Simulation summary

BaPo in F-43m
functional: HSEsol
formation enthalpy: -1.48 eV atom⁻¹

wolframite-type InTaO$_4$
functional: HSE06
theoretical smallest direct band-gap energy E$_g$,dir: 5.53 eV
volumetric mass density: 8.25 g/cm³
decomposition energy (negative if stable): -54 meV per atom

Cs$_2$NaCl$_3$ in P6$_3$/mmc
functional: r2SCAN+rVV10
volumetric mass density: 2.88 g/cm³
atomization energy per atom: 3.20 eV atom⁻¹

CsIF in I4/mmm
functional: HSE06
theoretical E$_g$: 2.85 eV

Ta$_7$Ni in Pm-3
functional: PBE
volumetric mass density: 15.58 g/cm³
decomposition energy (negative if stable): 92 meV per atom
atomization energy per atom: 7.71 eV atom⁻¹
DOS at the Fermi level: 1.43 per eV per atom

UB2C in Pmma
functional: r2SCAN
volume: 11.1 A^3/atom

Ba2AlUO6 in Fm-3m
functional: HSE06
theoretical smallest direct band-gap energy E$_g$,dir: 4.19 eV
volumetric mass density: 7.63 g/cm³

PrIrPtB in P3$_2$12, spin polarization neglected
functional: PBE
bulk modulus B: 155 GPa

RbCr$_3$O$_8$ in C2/m
functional: r2SCAN
volumetric mass density: 3.28 g/cm³
atomization energy per atom: 4.89 eV atom⁻¹

M'-YbTaO$_4$
functional: r2SCAN
remark: the magnetic order is undecided
maximum on-site magnetic moment: 0.94 Bohr magnetons
volume magnetization μ$_{0M}$: 0.16 T
FM stabilisation energy against the most favourable competing order: 0.0 meV per magnetic atom
experiment: saturation moment per atom 0.249 μB (M' monoclinic, powder, isothermal magnetization up to 14 T)

Tl$_3$Hg$_3$ScO$_3$ in C2/m
functional: r2SCAN+rVV10
volume: 20.8 A^3/atom

Tl$_2$TeS$_3$ in Pnma
functional: r2SCAN+rVV10
theoretical E$_g$: 1.36 eV
experiment: smallest direct gap 1.61 eV (UV/Vis/NIR absorption)

LiMnPtSn in F-43m
functional: PBE
maximum on-site magnetic moment: 3.82 Bohr magnetons
volume magnetization μ$_{0M}$: 0.73 T
spin polarization ratio at the Fermi energy (absolute value): 98 %
FM stabilisation energy against the most favourable competing order: 146 meV per magnetic atom

Th$_2$MgC$_2$Cl$_2$ in R-3m
functional: HSE06
theoretical E$_g$: 1.80 eV

LiCuSi in Cmcm
functional: r2SCAN
net spin moment: 0.00 μ_B/atom

AlN4Cl3 in C2/c
functional: r2SCAN+D4
net spin moment: 0.00 μ_B/atom

Heusler Mn$_2$VAl in Fm-3m
functional: PBE
maximum on-site magnetic moment: 1.39 Bohr magnetons
volume magnetization μ$_{0M}$: 0.47 T
spin polarization ratio at the Fermi energy (absolute value): 97 %
experiment: ordered moment 1.5 μB (for Mn, give or take 0.3, by neutron diffraction), saturation moment per atom 0.5 μB (L2_1 Heusler)

Nd$_3$Pt$_7$Sb$_4$ in C2/m
functional: r2SCAN
volumetric mass density: 12.96 g/cm³
decomposition energy (negative if stable): 20 meV per atom
DOS at the Fermi level: 0.45 per eV per atom

NbP2 in Cmc21, no spin
functional: r2SCAN
volume: 16.2 A^3/atom

RbGeI$_3$ in Pm-3m
functional: HSEsol
theoretical smallest direct band-gap energy E$_g$,dir: 0.58 eV
volumetric mass density: 4.51 g/cm³
decomposition energy (negative if stable): 23 meV per atom

Gd$_4$N$_2$Se$_2$S in C2/m
functional: r2SCAN+rVV10
net spin moment: 0.00 μ_B/atom

Ti$_2$VMoC$_4$ in I4/mmm
functional: r2SCAN
bulk modulus B: 302 GPa

RbLa(CO$_3$)$_2$ in Pmc2$_1$
functional: PBE
net spin moment: 0.00 μ_B/atom

Tm2YbMg in Fm-3m
functional: PBE
volume: 28.5 A^3/atom

KCuMnS$_2$ in Cmmm
functional: PBE
volumetric mass density: 3.63 g/cm³
decomposition energy (negative if stable): 27 meV per atom
atomization energy per atom: 3.64 eV atom⁻¹

NaFeS$_2$ in R3m
functional: r2SCAN
maximum on-site magnetic moment: 3.77 Bohr magnetons
volume magnetization μ$_{0M}$: 0.00 T
FM stabilisation energy against the most favourable competing order: -97 meV per magnetic atom

ZnIn2Cl4 in P21
functional: PBE
formation enthalpy: -1.03 eV atom⁻¹

KBiP2O7 in Cmcm
functional: r2SCAN
r2SCAN-calculated ε$_{inf}$: 2.95

YCo$_3$Zn$_2$ in P6/mmm
functional: r2SCAN
volumetric mass density: 7.46 g/cm³
decomposition energy (negative if stable): 56 meV per atom
atomization energy per atom: 3.71 eV atom⁻¹
DOS at the Fermi level: 0.34 per eV per atom

K3AgO in Pm-3m
functional: r2SCAN+rVV10
volume: 28.9 A^3/atom

MnGeO$_4$ in Pmn2$_1$
functional: r2SCAN+U
formation enthalpy: -1.88 eV atom⁻¹

TlAlTe$_2$ in I-42d
functional: HSEsol
formation enthalpy: -0.46 eV atom⁻¹